Simulation summary

CaNbO2S (space group P4/mmm, No. 123) / LDA / density: 4.312 g/cm³ / mean distance to the nearest neighbour: 2.228 Å / lattice constant a: 3.938 Å / lattice constant c: 4.892 Å / mean distance from the Ca site to its 12 nearest neighbours: 3.022 Å
NaAgO (space group F-43m, No. 216), +2% (001) biaxial strain / PBEsol / density: 5.437 g/cm³ / mean distance to the nearest neighbour: 2.443 Å / shortest distance from Na to its first shell of neighbours: 2.443 Å / longest distance from Na to its first shell of neighbours: 2.443 Å / strain normal to the (001) plane: -1.018 %
CdGa2SnO6 (space group P-6m2, No. 187) / r2SCAN / density: 6.079 g/cm³ / mean distance to the nearest neighbour: 2.015 Å / lattice constant a: 3.421 Å / lattice constant c: 12.57 Å / mean distance from the Ga site to its 6 nearest neighbours: 2.179 Å
vacancy-ordered double perovskite Cs2PtI6, +1.2% (001) biaxial strain / r2SCAN / density: 5.184 g/cm³ / mean distance to the nearest neighbour: 3.011 Å / shortest distance from Cs to its first shell of neighbours: 4.096 Å / longest distance from Cs to its first shell of neighbours: 4.142 Å / strain normal to the (001) plane: -1.225 %
InGa2Al2N5 (space group Cm, No. 8) / r2SCAN / density: 5.358 g/cm³ / mean distance to the nearest neighbour: 1.921 Å / lattice constant a: 10.69 Å / lattice constant b: 3.204 Å / lattice constant c: 7.878 Å / β of the conventional cell: 119.6 °
trigonal Mg3Sb2 / PBEsol / density: 4.102 g/cm³ / mean distance to the nearest neighbour: 2.869 Å / lattice constant a: 4.544 Å / lattice constant c: 7.163 Å / mean distance from the Sb site to its 7 nearest neighbours: 2.944 Å; vs expt.: density 4.088 g/cm³ (α), a = 4.58, c = 7.24 Å (La2O3 type)
TlInV2O6 (space group R-3, No. 148), ordered R-3 structure with 0% unlike-atom pairs / PBEsol / density: 3.643 g/cm³ / mean distance to the nearest neighbour: 1.772 Å / lattice constant c: 47.66 Å
AgRhPtBi (space group F-43m, No. 216) / PBEsol / density: 14.68 g/cm³ / mean distance to the nearest neighbour: 2.827 Å / lattice constant a: 6.528 Å / mean distance from the Ag site to its 8 nearest neighbours: 2.827 Å
CsCl-type LuHg (space group Pm-3m, No. 221) / PBEsol / density: 13.44 g/cm³ / mean distance to the nearest neighbour: 3.112 Å / lattice constant a: 3.593 Å / mean distance from the Lu site to its 8 nearest neighbours: 3.112 Å; vs expt.: a = 3.607 Å (diffraction)
SbGa2P2As (space group Imm2, No. 44) / PBE / density: 4.419 g/cm³ / mean distance to the nearest neighbour: 2.465 Å / lattice constant a: 3.973 Å / lattice constant b: 4.047 Å / lattice constant c: 18.61 Å / mean distance from the Sb site to its 4 nearest neighbours: 2.775 Å
SnGeO4 (space group P-3m1, No. 164) / r²SCAN+rVV10 / density: 5.885 g/cm³ / mean distance to the nearest neighbour: 2.013 Å / lattice constant a: 3.042 Å / lattice constant c: 8.992 Å / mean distance from the O site to its 3 nearest neighbours: 2.013 Å
HfNbN2 (space group P4/mmm, No. 123) / LDA / density: 11.58 g/cm³ / mean distance to the nearest neighbour: 2.204 Å / lattice constant a: 3.116 Å / lattice constant c: 4.420 Å / mean distance from the Nb site to its 6 nearest neighbours: 2.206 Å